- ordered Zr0.5Ti0.5O2 in Pmmn: HSEsol calculated band gap 3.72 eV [measured: Zr0.5Ti0.5O2 (alloy, Pbcn): band gap = 3.65 eV (diffuse reflectance at room temperature)]
- ordered Cd0.75Zn0.25S in P-43m: WC calculated smallest direct gap 1.040 eV
- ordered Si0.75Ge0.25O2 in C2, +3.38% shear, axes [010] and [001]: PBE0@PBE calculated smallest direct gap 7.488 eV
- cubic SrTiO3 in Pm-3m, under uniaxial strain of +2% in the [001] direction: DFT (PBE) energy relative to the unstrained cell 3.618 meV/atom, uniaxial stress, positive in tension 4.850 GPa
- ordered AlTe0.25Se0.5S0.25 in P3m1, +2.25% shear, axes [1-100] and [0001]: PBE+D3(BJ) lowest optical phonon at the zone centre (negative if imaginary) 21.96 cm⁻¹
- Zn3Sb2 in P42/nmc: DFT (PBEsol) density of states within about 0.4 eV of the Fermi level 0.145 states/eV per atom
- fluorite-type PtGa2 in Fm-3m: DFT (PBE) density of states within about 0.2 eV of the Fermi level 0.413 states/eV per atom, mean Fermi velocity 9.877 10⁵ m/s, shear modulus (Hill average) 22.37 GPa, Young's modulus (Hill average) 62.86 GPa, elastic constant C11 132.4 GPa, elastic constant C12 99.57 GPa
- Nb2RuPt in P4/mmm: r2SCAN meta-GGA formation energy -0.44 eV per atom
- ordered W0.75Mo0.25S0.25Se1.75 in P3m1, +1% biaxial strain parallel to (0001): optB88-vdW calculated smallest direct gap 1.023 eV
- InGaN2 in P3m1: DFT (PBEsol) mean electron effective mass 0.05 electron masses
- Co9S8 in Fm-3m, -2% biaxial strain in the (001) plane: DFT (PBEsol) density of states within about 0.4 eV of the Fermi level 0.384 states/eV per atom, energy relative to the unstrained cell 10.48 meV/atom, mean in-plane stress, positive in tension -6.433 GPa
- B2 AuZn: DFT-LDA bulk modulus 160 GPa [measured: bulk modulus = 138.4 GPa (single crystal, from measured elastic constants)]
- cristobalite-type AlPO4 in I-4: r2SCAN meta-GGA elastic Debye temperature 422.9 K [measured: AlPO4 (α-quartz type, P3121): Debye temperature = 492.5 K (298 K, from elastic constants, ultrasonic pulse)]
- ordered In0.75Ga0.25Se0.75S0.25 in P3m1, +0.75% biaxial strain parallel to (0001): PBE+D3(BJ) hole mass (harmonic mean over directions) 0.129 m_e, energy relative to the unstrained cell 0.795 meV/atom, mean in-plane stress, positive in tension 0.639 GPa
- ordered InP0.2As0.8 in R3m: r2SCAN+D3(BJ) (remark: doubtful: it includes the strain energy of another functional's geometry) formation energy -0.36 eV per atom
- Na2CdSnSe4 in C2/m, -1.5% biaxial strain in the (010) plane: DFT-LDA (remark: doubtful: the gap is so narrow that the bands may be crossed or inverted) calculated band gap 0.08 eV
- MgCd3Se4 in Amm2, -1.5% uniaxial strain along [100]: DFT (PBE) calculated band gap 0.82 eV
- norsethite BaMgC2O6 in R-3m, R32 phase prior to relaxation: revPBE (remark: doubtful: it includes the strain energy of another functional's geometry) energy relative to the R-3m structure 0.01 meV/atom
- 6H-SiC, -1.2% biaxial strain parallel to (11-20): DFT (PBEsol) lattice constant a 3.056 Å, lattice constant c 14.93 Å, density 3.280 g/cm³, mean distance to the nearest neighbour 1.870 Å, shortest distance from Si to its first shell of neighbours 1.869 Å, longest distance from Si to its first shell of neighbours 1.880 Å [measured: unstrained SiC (6H, P63mc): a = 3.081, c = 15.11 Å (ceramic, X-ray diffraction), density = 3.217 g/cm³ (X-ray)]
- KPb2PCl2 in P-6m2: DFT (PBE) calculated smallest direct gap 0.528 eV
- AuYTe2 in P3m1: PET-OMat-S (machine-learned potential) (remark: doubtful: it relaxed to a cell whose proportions differ from the given one's by over 8%) formation energy -0.81 eV per atom
- In3GaN4 in P3m1, -0.5% biaxial strain in the (0001) plane: PET-OMat-S (machine-learned potential) energy relative to the unstrained cell 0.579 meV/atom, mean in-plane stress, positive in tension -1.246 GPa
- In6AlP3Sb4 in R3m: DFT (PBE) calculated band gap 0.00 eV
- orthorhombic perovskite BaTiO3: DFT (PBEsol) formation energy -3.22 eV per atom [measured: BaTiO3 (P4mm): formation enthalpy = -1659.8 kJ/mol (298 K)]
- ordered LiFeP0.5As0.5 in P4mm, +2% biaxial strain parallel to (110): DFT (PBE) density of states within about 0.2 eV of the Fermi level 0.565 states/eV per atom
- HfN in P6_3/mmc, under uniaxial strain of -1.6% in the [0001] direction: DFT (PBEsol) density of states within about 0.2 eV of the Fermi level 0.247 states/eV per atom
- KSrZrNbO6 in P4/nmm, +0.75% biaxial strain parallel to (001): HSE06@PBE calculated band gap 2.98 eV
- spinel CdCr2O4 in Fd-3m: HSEsol largest spin moment on one atom 2.488 μB
- Ag11CuSn4 in Fmm2: r2SCAN meta-GGA longest distance from Ag to its first shell of neighbours 3.090 Å
- Na2TiMn3O8 in Cc: PBE+U largest spin moment on one atom 3.930 μB
- ordered Sn0.25Si0.75O2 in C2, using the GeSi3O8 cell parameters: rSCAN calculated band gap 4.06 eV
- ordered MgGe0.5Si0.5N2 in I-4, pressurized to 5 GPa: DFT (PBE) volume 11.2 Å³ per atom